With MACE-MPA-0 (machine-learned potential), we obtain for K2TaRuO6 in No. 225 (remark: without LO-TO splitting) a highest zone-center phonon of 810 cm-1.
Calculations on hexagonal WN in No. 187 with DFT (LDA) yield a density of states within about 0.2 eV of the Fermi level of 0.475 states/eV per atom and a mean Fermi velocity of 7.548 10⁵ m/s.
When unstrained CuSO4 (Pnma) is measured, the highest zone-centre phonon is 1195 cm⁻¹ (powder, Raman). Calculations on CuSO4 in I-4 (on the lattice of AgSO4) with DFT-HSE06 (remark: doubtful: the cells may be in different spin or electronic states, so their differences needn't come from the stated change; without LO-TO splitting) yield a highest zone-center phonon of 1100 cm-1.
Calculations on MgHgSe2 in No. 115 with MS0 yield a volume of 27.7 Å³/atom.
Calculations on TiVMoCu in No. 216 with DFT-r2SCAN yield a density of states within about 0.2 eV of the Fermi level of 1.164 states/eV per atom, a mean Fermi velocity of 2.740 10⁵ m/s, a Drude plasma energy (mean over directions) of 4.205 eV and a resistivity times mean free path, ρλ (mean over directions) of 8.033 10⁻¹⁶ Ω m².
Calculations on KTlTeSe4 in Cm with DFT-PBEsol (remark: doubtful) yield a static dielectric constant of 30.4.
Calculations on NaSrHgBi in No. 216 with DFT-HSE06 yield a computed band gap of 0.60 eV.
As measured, unstrained HgS (F-43m) has a volume of 25.05 Å³/atom (diffraction). With DFT-r2SCAN, we obtain for β-HgS (+2% biaxial strain in the (001) plane) a volume of 26.2 Å³/atom.
With DFT-PBEsol, we obtain for Cu4AlSn in F-43m a Drude plasma energy (mean over directions) of 6.183 eV and a resistivity times mean free path, ρλ (mean over directions) of 12.50 10⁻¹⁶ Ω m².
With optB88-vdW, we obtain for Sr2PtH4 in I4/mmm a lowest optical phonon at the zone centre (negative if imaginary) of 85.04 cm⁻¹.
With DFT-HSE06, we obtain for Nb2WRuC4 in No. 156 a density of states within about 0.2 eV of the Fermi level of 0.319 states/eV per atom.
With DFT-r2SCAN, we obtain for Rb2LiBi in No. 63 (-1% biaxial strain in the (001) plane) an energy relative to the unstrained cell of 0.640 meV/atom and a mean in-plane stress, positive in tension of -0.250 GPa.
Calculations on NiAs-type NbS (+3% biaxial strain in the (10-10) plane) with MACE-MPA-0 (machine-learned potential) yield an energy relative to the unstrained cell of 26.37 meV/atom and a mean in-plane stress, positive in tension of 8.873 GPa.
Calculations on RuGa2 in No. 70 (+0.75% biaxial strain in the (001) plane) with SCAN+rVV10 yield a volume of 13.9 Å³/atom.
Calculations on GaAl3Sb4 in No. 8 with DFT-PBEsol yield a shear modulus (Hill average) of 28.68 GPa, a Young's modulus (Hill average) of 72.93 GPa, a Poisson's ratio (Hill average) of 0.272, a Vickers hardness (empirical estimate) of 4.330 GPa and a longitudinal speed of sound in a polycrystal of 4.487 km/s.
With MS2, we obtain for Al4NPAs2 in No. 111 (+1% biaxial strain in the (001) plane) an energy relative to the unstrained cell of 1.709 meV/atom and a mean in-plane stress, positive in tension of 1.608 GPa.
With WC, we obtain for BaZnCdO3 in No. 44 a computed band gap of 0.85 eV.
Calculations on Ti2PdAu in Fm-3m with DFT-r2SCAN yield a density of states within about 0.2 eV of the Fermi level of 1.569 states/eV per atom and a mean Fermi velocity of 2.869 10⁵ m/s.
Calculations on BeHg3Te4 in P-43m with SOGGA yield a formation energy of -0.14 eV/atom.
Calculations on ZrGaAl in No. 129 with MACE-MPA-0 (machine-learned potential) yield a lowest optical phonon at the zone centre (negative if imaginary) of 77.78 cm⁻¹.
With DFT-HSE06, we obtain for CeSn3O8 in Pm-3m a density of 7.582 g/cm³, a mean distance to the nearest neighbour of 2.217 Å, a lattice constant a of 5.152 Å, a mean distance from Ce to its 8 nearest neighbours of 2.297 Å and a mean distance from Sn to its 8 nearest neighbours of 2.210 Å.
Calculations on Zn3Ir in No. 139 (on the lattice of Zn3Al) with WC yield a density of states within about 0.2 eV of the Fermi level of 0.396 states/eV per atom and a mean Fermi velocity of 6.604 10⁵ m/s.
Calculations on Pb5S2Se3 in No. 166 with r2SCAN+SOC (remark: doubtful: it includes the strain energy of another functional's geometry) yield a formation energy of -0.57 eV/atom.
Calculations on YSI in R-3m with r2SCAN+D3(BJ) yield a formation energy of -2.24 eV/atom.
Calculations on InGa3As2Sb2 in No. 160 (-3% biaxial strain in the (11-20) plane) with DFT-r2SCAN yield an energy relative to the unstrained cell of 18.62 meV/atom and a mean in-plane stress, positive in tension of -3.735 GPa.
With r2SCAN-L, we obtain for Ru4RhAl5 in No. 123 a volume of 13.4 Å³/atom.
With LAK, we obtain for B3GaN4 in P3m1 (remark: doubtful: it includes the strain energy of another functional's geometry) a formation energy of -0.74 eV/atom.
With rev-vdW-DF2, we obtain for Nb4V2CN5 in No. 156 (remark: doubtful: it includes the strain energy of another functional's geometry) a formation energy of -1.19 eV/atom.
Calculations on YVS4 in No. 88 with PBE0-1/3+SOC yield a computed smallest direct gap of 2.635 eV.
Calculations on W2Mo2S7Se in P3m1 (+0.75% biaxial strain in the (0001) plane) with PET-OMAD-S+D3(BJ) (machine-learned potential) yield an energy relative to the unstrained cell of 1.766 meV/atom and a mean in-plane stress, positive in tension of 2.225 GPa.
Calculations on NiAs-type MgSe in No. 194 (+1% biaxial strain in the (0001) plane) with LAK yield a volume of 21.1 Å³/atom.
Calculations on Co2ZrGe2 in No. 139 (-0.8% biaxial strain in the (110) plane) with HSE03 yield a computed band gap of 0.00 eV.